compound, space group, system, method, remark, result, measured
Sn3GaIn2Ag2, C222, -1% biaxial strain parallel to (100), HSE, doubtful: it relaxed to a cell whose proportions differ from the given one's by over 8%, atomic volume 23.4 Å³/atom, -
β-AlAgO2, -, -1% biaxial strain parallel to (001), r²SCAN, -, median ħω of optical transitions 8.419 eV; energy relative to the unstrained structure 1.360 meV atom⁻¹; ⟨σ∥⟩ (tension positive) -1.543 GPa, -
C16H4F10N4, P-1, at 4 GPa, HSE06+D3(BJ), -, calculated electronic band gap 3.04 eV, -
Hg4Ag5, I4/mmm, on the lattice of Au4Ag5, r²SCAN, -, calculated electronic band gap 0.00 eV, -
Hf2V2O7, C2/m, -, GGA-PBEsol, -, maximum site-projected spin moment 1.844 μB, -
Rh2Ta, Cmmm, +1.5% biaxial strain parallel to (100), GGA-PBEsol, -, electronic density of states near the Fermi level (within about 0.2 eV) 0.536 states/eV per atom; energy relative to the unstrained structure 7.306 meV atom⁻¹; ⟨σ∥⟩ (tension positive) 5.250 GPa, -
H-type La2Si2O7, P-1, +1.5% uniaxial deformation along [010], HSE, -, calculated min. direct gap 6.807 eV, -
Pt2Co3, P-3m1, "+1.5% biaxial strain in (0001), no Poisson relaxation", EAM (force field), -, energy relative to the unstrained structure 8.675 meV atom⁻¹; ⟨σ∥⟩ (tension positive) 6.995 GPa, -
GaSeO, P1, -, MACE-MPA-0 (machine-learned potential), doubtful; without LO-TO splitting, maximum zone-center phonon frequency (no LO-TO splitting) 520 cm^-1, -
Zn3MgTe4, P-4m2, -, r²SCAN, -, orientationally averaged effective hole mass (harmonic average) 0.284 m_e, -
NbTaK2O6, Cm, +1% uniaxial deformation along [001], r2SCAN+D3(BJ)-ATM, -, me* 0.65 m_e, -
TiMgGe2O7, C2, -, SevenNet-0 (machine-learned potential), -, atomic volume 12.0 Å³/atom, -
Zr3HfS8, P-4m2, -, GGA-PBEsol, -, atomic volume 19.9 Å³/atom, -
ReCaF6, R-3, -0.8% uniaxial deformation along [0001], HSE, doubtful: the cell may not be fully relaxed, threshold energy for strong absorption (10 per micrometer) 8.132 eV; optical reflectivity at a wavelength of 589 nm 3.040 %; optical constant n at 589 nm 1.422; optical constant n at 193 nm 1.538; extinction coefficient k at 193 nm 0.016, -
InPtZrLi, P4/nmm, -, mTASK, -, electronic density of states near the Fermi level (within about 0.2 eV) 0.153 states/eV per atom, -
CsIrF6, R-3m, +0.75% uniaxial strain along [0001], GGA-PBEsol, -, total magnetic moment per atom 0.25 Bohr magnetons per atom, -
Ta2TiZrN4, Pmm2, "+2% biaxial strain in (001), no Poisson relaxation", LDA, -, electronic density of states near the Fermi level (within about 0.2 eV) 0.369 states/eV per atom, -
RhTeBr, C2/m, -, HSE06+D3(BJ), -, calculated electronic band gap 1.46 eV, -
PbFeHf2, Cmcm, -, HSE, -, total magnetic moment per atom 0.31 Bohr magnetons per atom, -
ScNaCs2Cl6 double perovskite, -, +2% biaxial strain parallel to (001), LDA, -, atomic volume 27.2 Å³/atom, -
Zr4Si2CN, P-3m1, -, r²SCAN, -, atomic volume 15.8 Å³/atom, -
Zn2WZr5, I4/mmm, -, HSE, -, atomic volume 19.8 Å³/atom, -
SnSi4Ge4C, Cm, +0.75% biaxial strain parallel to (100), GGA-PBEsol, -, energy relative to the unstrained structure 1.209 meV atom⁻¹; ⟨σ∥⟩ (tension positive) 1.302 GPa, -
fluorite CaF2, -, +1% uniaxial deformation along [111], TASK, -, calculated min. direct gap 10.45 eV, unstrained CaF2 (Fm-3m): smallest direct gap 12.1 eV (far-UV reflectance)
MoW3O12, Cm, -, PET-OMAD-S (machine-learned potential), -, atomic volume 13.9 Å³/atom, -
Y2SeO6, I-42m, -, HSE12s, -, calculated min. direct gap 6.248 eV, -
Hg2CdMgS4, P4mm, -, HSE, -, calculated electronic band gap 0.00 eV, -
Cu7Sn3, C2/m, +3% uniaxial strain along [001], GGA-PBEsol, -, electronic density of states near the Fermi level (within about 0.2 eV) 0.309 states/eV per atom, -
Sr2DyBiO6, Fm-3m, at 4 GPa, MACE-MPA-0 (machine-learned potential), -, atomic volume 15.3 Å³/atom, -
GaZnSbS, R3m, -, PET-OMat-S (machine-learned potential), -, atomic volume 25.4 Å³/atom, -
Sc6AsP4Bi, C2/m, -, GGA-PBEsol, -, atomic volume 19.7 Å³/atom, -
ZnCd2S2Se, Cmc2_1, -, LDA, -, orientationally averaged effective hole mass (harmonic average) 0.350 m_e, -